Simulation summary

[DFT (PBEsol)] Cr2Si6W (C222, #21): lattice parameter along the a axis = 4.480 Å, lattice parameter b = 7.711 Å, unit-cell edge length c = 6.415 Å, calculated density = 6.839 g/cm^3, average nearest-neighbor distance = 2.467 Å, smallest interatomic separation = 2.438 Å
[DFT (PBEsol)] ordered CuIn0.5Al0.5O2 (P-3m1, #164): lattice parameter along the a axis = 3.069 Å, unit-cell edge length c = 11.54 Å
[DFT (PBEsol)] cubic CaF2, O_F, 1 in 32: lattice parameter along the a axis = 5.425 Å, average of the 4 shortest interatomic distances from the doping site = 2.367 Å, relative change in volume per atom = 0.277 %
[DFT (PBEsol)] AlAs6Ga5 (R3, #146): lattice parameter along the a axis = 6.918 Å, unit-cell edge length c = 19.75 Å
[DFT-LDA] ordered Ga0.5Al0.5Sb (P-4m2, #115), Si_Ga, 1 in 8: lattice parameter along the a axis = 4.319 Å, unit-cell edge length c = 6.103 Å, average of the 4 shortest interatomic distances from the doping site = 2.628 Å, relative change in volume per atom = 0.546 %
[DFT (PBEsol)] GaInO3 (R3c, #161): lattice parameter along the a axis = 5.258 Å, unit-cell edge length c = 13.79 Å, calculated density = 7.021 g/cm^3, average nearest-neighbor distance = 1.978 Å, smallest interatomic separation = 1.946 Å
[DFT (PBE)] Ga5AlP6 (P1): lattice parameter along the a axis = 3.894 Å, lattice parameter b = 6.742 Å, unit-cell edge length c = 10.30 Å
[DFT (PBE)] Mg4ZnO5 (R-3m), Li substituting for Mg (site 2 of 2), 1 in 16: lattice parameter along the a axis = 3.011 Å, unit-cell edge length c = 36.95 Å, average of the 6 shortest interatomic distances from the doping site = 2.175 Å, relative change in volume per atom = -0.375 %
[DFT (PBE)] FeB-type SiTi: lattice parameter along the a axis = 6.536 Å, lattice parameter b = 3.644 Å, unit-cell edge length c = 5.008 Å [observed: a = 6.55, b = 3.64, c = 4.99 Å (published cell of synthetic SiTi, on the paper's own axes)]
[DFT (PBEsol)] FeSi-type OsSi: lattice parameter along the a axis = 4.749 Å [observed: a = 4.729 Å (cubic FeSi type, 300 K)]
[r2SCAN meta-GGA] Ba2O6TaTi (P4/mmm, #123): lattice parameter along the a axis = 4.052 Å, unit-cell edge length c = 8.121 Å, calculated density = 7.465 g/cm^3, average nearest-neighbor distance = 2.173 Å, average distance from Ti to its 6 nearest neighbors = 2.036 Å
[DFT (PBEsol)] HfZr2Ti2N5 (R3m), S substituting for N (next to 3 Hf and 3 Ti), 20% S: lattice parameter along the a axis = 3.181 Å, unit-cell edge length c = 40.46 Å, average of the 6 shortest interatomic distances from the doping site = 2.582 Å, relative change in volume per atom = 10.08 %
[DFT (PBE)] NTiZr (Pmn2_1, #31): lattice parameter along the a axis = 3.176 Å, lattice parameter b = 5.202 Å, unit-cell edge length c = 5.201 Å, calculated density = 5.916 g/cm^3, average nearest-neighbor distance = 2.152 Å, smallest interatomic separation = 2.100 Å
[DFT (PBE)] AlGaO3 (R32, #155), N_O (site 2 of 2), 16.7% N: lattice parameter along the a axis = 4.968 Å, unit-cell edge length c = 13.36 Å, average of the 4 shortest interatomic distances from the doping site = 2.011 Å, relative change in volume per atom = 2.180 %
[DFT (PBEsol)] wurtzite-derived GeMgN2: lattice parameter along the a axis = 5.500 Å, lattice parameter b = 6.623 Å, unit-cell edge length c = 5.176 Å, calculated density = 4.401 g/cm^3, average nearest-neighbor distance = 1.913 Å, smallest interatomic separation = 1.854 Å [observed: a = 5.502, b = 6.625, c = 5.184 Å (293 K, powder XRD, on the paper's own axes), density = 4.41 g/cm³ (X-ray density, X-ray powder diffraction)]
[DFT (PBE)] Pt2Ni2Cd3Sn3 (Pm): lattice parameter along the a axis = 5.500 Å, lattice parameter b = 4.487 Å, unit-cell edge length c = 7.919 Å, calculated density = 10.20 g/cm^3, average nearest-neighbor distance = 2.674 Å, β angle of the conventional unit cell = 90.12 °
[DFT (PBE)] AgS3Ta (Cmcm, #63), P_S (4-fold site), 5.56% P: lattice parameter along the a axis = 3.382 Å, lattice parameter b = 14.35 Å, unit-cell edge length c = 7.758 Å, average of the 4 shortest interatomic distances from the doping site = 2.493 Å, relative change in volume per atom = -0.382 %
[r2SCAN meta-GGA] SiGe5N8 (I-4), S substituting for N (next to 2 Ge and 1 Si), 12.5% S: lattice parameter along the a axis = 7.077 Å, unit-cell edge length c = 6.837 Å, average of the 3 shortest interatomic distances from the doping site = 2.221 Å, relative change in volume per atom = 11.16 %
[DFT (PBEsol)] C15 HfZn2 (Fd-3m, #227): lattice parameter along the a axis = 7.224 Å [observed: a = 7.32 Å (experimental value quoted from Drašner and Blažina)]
[r2SCAN meta-GGA] Sb2SrZn2 (P-3m1, #164), Ge_Sb, 1 in 12: lattice parameter along the a axis = 4.473 Å, unit-cell edge length c = 7.729 Å, average of the 4 shortest interatomic distances from the doping site = 2.520 Å, relative change in volume per atom = -1.623 %
[DFT (PBE)] ordered Na0.5Li0.5CuO2 (P-1, #2): lattice parameter along the a axis = 3.441 Å, lattice parameter b = 5.173 Å, unit-cell edge length c = 5.248 Å
[DFT (PBE)] C40 NbSi2: lattice parameter along the a axis = 4.812 Å, unit-cell edge length c = 6.612 Å [observed: a = 4.797, c = 6.592 Å (CrSi2 type)]
[DFT (PBE)] BiNbO4 (P2/c, #13), Zr_Nb, 1 in 4: lattice parameter along the a axis = 5.264 Å, lattice parameter b = 5.872 Å, unit-cell edge length c = 5.421 Å, average of the 6 shortest interatomic distances from the doping site = 2.123 Å, relative change in volume per atom = 2.426 %
[DFT (PBEsol)] ordered Ge0.25Si0.75O2 (P2/m, #10): lattice parameter along the a axis = 4.248 Å, lattice parameter b = 2.730 Å, unit-cell edge length c = 8.520 Å, calculated density = 4.788 g/cm^3, average nearest-neighbor distance = 1.790 Å, β angle of the conventional unit cell = 90.26 °